We ran rVV10 on Br2GeI (space group #12) (at 2 GPa) and found that its theoretical minimum direct band gap is 1.621 eV.
When BiSBr (bismuth sulfide bromide) (space group #186) is calculated with r2SCAN+D3(BJ), the theoretical minimum direct band gap is 2.070 eV. Measurements on BiSBr (Pnma) find a smallest direct gap of 2.25 eV (nanostructure, optical absorption).
We ran HSE on AlIrLiTa (space group #216) (+4.5% (001) biaxial strain) and found that its theoretical minimum direct band gap is 1.656 eV.
When Ba2H6Mg (space group #164) (lattice parameters set to Sr2MgH6 values) is calculated with PBEsol+D3(BJ), the theoretical minimum direct band gap is 2.662 eV.
We ran WC on AsNaS2 (space group #6) (lattice parameters set to NaSbS2 values) and found that its theoretical minimum direct band gap is 0.601 eV. Measurements on unstrained AsNaS2 (P21/c) find a band gap of 2.23 eV.
When CuInSSe (space group I212121) (-2.25% uniaxial strain along [001]) is calculated with B3PW91, the theoretical minimum direct band gap is 1.274 eV, the E_strained − E_unstrained is 1.674 meV per atom and the longitudinal stress in uniaxial tension (+) or compression (−) is -0.854 GPa. Experiment gives unstrained CuInSSe (alloy, I-42d) a band gap of 1.2 eV.
When InBN2 (space group P-4m2) (at 3 GPa) is calculated with GW (G0W0@PBEsol), the theoretical minimum direct band gap is 1.628 eV.
When Ba4Cd2PSb3 (space group #8) is calculated with PBE0-1/3, the theoretical minimum direct band gap is 2.161 eV.
We ran B1WC on Nb2NiRuSn2 (space group #122) and found that its theoretical minimum direct band gap is 1.159 eV.
We ran r²SCAN on Ca3BrCl5 (space group Amm2) and found that its theoretical minimum direct band gap is 5.325 eV.
When Al2N5Sc2Y (space group #160) (+3% (0001) biaxial strain) is calculated with r²SCAN, the theoretical minimum direct band gap is 1.749 eV.
We ran DSH on zinc blende magnesium telluride (+1.6% (001) biaxial strain) and found that its theoretical minimum direct band gap is 3.615 eV. Measurements on unstrained MgTe (F-43m) find a band gap of 3.5 eV (quoted in the Experimental column of Table 1).